Simulation summary

r²SCAN run on InAlO3 (space group Pm-3m), at 2 GPa finished: average volume per atom = 9.8 A^3/atom
r²SCAN run on monoclinic MoN₄Nb₂Zr (space group Cm), +3% biaxial strain in the (100) plane finished: average volume per atom = 11.5 A^3/atom
revPBE run on cubic AuCuPtSn (space group F4̄3m) finished: average volume per atom = 17.3 A^3/atom
MACE-MPA-0 (machine-learned potential) run on monoclinic O₄RuTi (space group P2₁/c) finished: average volume per atom = 10.0 A^3/atom
PBEsol run on CsCl-type ruthenium monosilicide, +3% biaxial strain in the (110) plane finished: average volume per atom = 12.7 A^3/atom
PBE run on orthorhombic AuIn₈Pd (space group C222) finished: average volume per atom = 25.3 A^3/atom
r²SCAN run on rhombohedral GeSb₂Se₂Te₂ (space group R3̄m), +3% biaxial strain in the (0001) plane finished: average volume per atom = 28.0 A^3/atom
r2SCAN+D3(BJ) run on cubic copper scandium oxide (space group Fm3̄m), at 8 GPa finished: average volume per atom = 9.1 A^3/atom [expt.: CuScO2 (P63/mmc) at ambient pressure: volume = 12.79 Å³/atom (250 K, diffraction)]
PBEsol run on chromium aluminium carbide MAX phase (space group P6₃/mmc) finished: average volume per atom = 10.8 A^3/atom
r²SCAN run on NaI (space group Fm-3m) finished: average volume per atom = 33.8 A^3/atom [expt.: volume = 33.90 Å³/atom (diffraction)]
PBE run on Hf2TiVN4 (space group P2/m), -0.8% biaxial strain in the (001) plane finished: average volume per atom = 10.5 A^3/atom
rSCAN run on B2 LaMg finished: average volume per atom = 31.6 A^3/atom [expt.: volume = 31.29 Å³/atom (diffraction)]
PET-OMAD-S (machine-learned potential) run on hexagonal CN₂NbTa₂ (space group P6̄m2) finished: average volume per atom = 10.9 A^3/atom
optB88-vdW run on rhombohedral bismuth oxytelluride (space group R3m), at 6 GPa finished: average volume per atom = 20.5 A^3/atom
PBE+D3(BJ) run on rhombohedral BaPb₃ (space group R3̄m), +1% uniaxial strain along [0001] finished: average volume per atom = 34.4 A^3/atom
PBE run on monoclinic GeSiSn₂ (space group C2/m) finished: average volume per atom = 28.8 A^3/atom